{"formula": "ScAgS₂", "sg": "C2, No. 5", "xc": "r²SCAN", "average electron effective mass [m0]": 0.75}
{"formula": "LuTaO₄", "sg": "C2/m, No. 12", "xc": "SOGGA11", "remark": "doubtful: it includes the strain energy of another functional's geometry", "ΔE_f [eV per atom]": -2.90}
{"formula": "Ge₂AlTaO₆", "sg": "R3̄m, No. 166", "xc": "r²SCAN", "average electron effective mass [m0]": 0.58}
{"formula": "ordered AgTe₀.₂₅S₁.₇₅", "sg": "P1, No. 1", "case": "+2.4% (001) biaxial strain", "xc": "PBEsol", "frequency of the lowest Γ-point optical mode (negative values denote imaginary frequencies) [1/cm]": 28.17}
{"formula": "KNaO", "sg": "Cmce, No. 64", "xc": "HSE06", "calculated band gap E_g [eV]": 2.52}
{"formula": "ScCo₄Au", "sg": "F4̄3m, No. 216", "xc": "PBEsol+DMFT", "calculated band gap E_g [eV]": 0.00}
{"formula": "KRbMg₂As₂", "sg": "P4mm, No. 99", "xc": "PBEsol", "average electron effective mass [m0]": 0.13}
{"formula": "ZnAlGaSe₃Te", "sg": "P1, No. 1", "xc": "DD-r²SCANH", "calculated band gap E_g [eV]": 2.96}
{"formula": "BaSr₃Ca₄Sb₄", "sg": "Amm2, No. 38", "xc": "HSE06", "calculated band gap E_g [eV]": 0.48}
{"formula": "CdZn3O4", "sg": "R3m", "case": "on the lattice of MgZn3O4", "xc": "HSE06", "calculated smallest valence-to-conduction band gap at the same k-point [eV]": 1.663, "experiment": "CdZn3O4 (alloy, P63mc): band gap = 2.46 eV (film, near-band-edge luminescence)"}
{"formula": "ZnTe", "sg": "P6₄22, No. 181", "case": "+2.25% axial strain in the [0001] direction", "xc": "WC", "remark": "without LO-TO splitting", "maximum zone-center phonon frequency (no LO-TO splitting) [1/cm]": 195, "experiment": "unstrained ZnTe (zinc blende, F-43m): highest zone-centre phonon = 177 cm⁻¹ (single crystal, 300 K, off-resonance Raman)"}
{"formula": "Ca₂NiPd", "sg": "Fm3̄m, No. 225", "xc": "LDA", "frequency of the lowest Γ-point optical mode (negative values denote imaginary frequencies) [1/cm]": 83.88}